Simulation summary

Compound; Symmetry; Case; Method; Remark; Result; lab value
SiGe; P-6m2; -; PBEsol; -; mean atomic volume 21 Å^3/atom; -
RbSbTe2; R3m; -; PBEsol; -; compression modulus 28 GPa; -
V2In; I4/mmm; -; optB88-vdW; -; mean atomic volume 16 Å^3/atom; -
Ta4CoGe; I422; -; r²SCAN; -; "unit-cell parameter a 6.192 Å; c-axis length 5.018 Å; theoretical density 14.77 g/cm³; mean nearest-neighbour distance 2.600 Å; mean nearest-neighbour (NN) distance of germanium for a coordination number of 10 2.618 Å"; -
MgCdS2; R3m; -1.5% biaxial strain in the (0001) plane; GLLB-SC; -; theoretical lowest direct bandgap 3.578 eV; -
LaW2Si2C; P4/mmm; -; PBEsol; -; "min. optical phonon freq. at Γ (imag. as negative) 118.0 cm⁻¹; phonon-limited basal-plane resistivity at 300 K 28.85 μΩ-cm; phonon-limited electrical resistivity ρ_c at 300 K 35.94 μΩ-cm; λ_ep 0.459; conduction-electron mean free path at 300 K 5.396 nm"; -
SrAlInSnO6; R3; -2% biaxial strain in the (11-20) plane; RS-DDH; -; theoretical band gap 5.8 eV; -
CsRbH4N2; Pm; -3% biaxial strain in the (001) plane; LAK; -; theoretical lowest direct bandgap 2.505 eV; -
Pd7Ga; Fm-3m; on the lattice of Pd7Sn; r²SCAN; -; D(E) averaged from about 0.2 eV below to about 0.2 eV above E_F 1.359 states/eV per atom; -
BeCuInSe3; Cm; -; LDA; -; theoretical lowest direct bandgap 0.192 eV; -
LiAg3TiSe4; P-43m; -; HSE06; -; "theoretical lowest direct bandgap 2.561 eV; hole conductivity effective mass (directional harmonic mean) 0.590 mₑ"; -
BaScF5; P4/mmm; -; LDA; doubtful: it includes the strain energy of another functional's geometry; formation enthalpy -4.1 eV per atom; -
CaIrO3-type MgGeO3; -; -; PBEsol; -; theoretical band gap 2.8 eV; MgGeO3 (Pbca): optical gap = 5.68 eV (polycrystal, 295 K, diffuse reflectance)
Sr2MgSb2; Cmc2_1; -2.4% uniaxial strain along [001], other dimensions held; r²SCAN; without LO-TO splitting; ω_max(Γ) 258 cm⁻¹; -
Zr2N; P4_2/mnm; -; r2SCAN+SOC; -; mean atomic volume 16 Å^3/atom; -
Pt2CdAl; P4/mmm; -; HSE06; doubtful: it includes the strain energy of another functional's geometry; formation enthalpy -0.9 eV per atom; -
Ba2IrZnN; P4/mmm; +1% uniaxial strain along [110]; HSE06; -; "D(E) averaged from about 0.2 eV below to about 0.2 eV above E_F 0.425 states/eV per atom; strain-induced change in total energy 0.272 meV per atom; uniaxial tensile stress (negative in compression) 0.361 GPa"; -
CaZrN2; R-3m; +1% biaxial strain in the (0001) plane; AM05; -; theoretical lowest direct bandgap 1.038 eV; -
LaLuAg2Cu2Zn6; Imm2; -0.8% biaxial strain in the (010) plane; HSE06; -; theoretical band gap 0.0 eV; -
Al4CO4; Cmc2_1; +0.5% biaxial strain in the (001) plane; LDA; -; mean atomic volume 12 Å^3/atom; unstrained Al4CO4 (Cmc21): volume = 12.46 Å³/atom (diffraction)
Ga5Al2As4Sb3; R3m; -1% biaxial strain in the (10-10) plane; HSE06; -; mean atomic volume 25 Å^3/atom; -
Cs2KInCl6; R-3; -; HSE06; -; mean atomic volume 34 Å^3/atom; -
TiHfWC3; Imm2; -; AM05; -; mean atomic volume 11 Å^3/atom; -
Sc2AlN; P63/mmc; -; optB86b-vdW; -; D(E) averaged from about 0.2 eV below to about 0.2 eV above E_F 0.561 states/eV per atom; -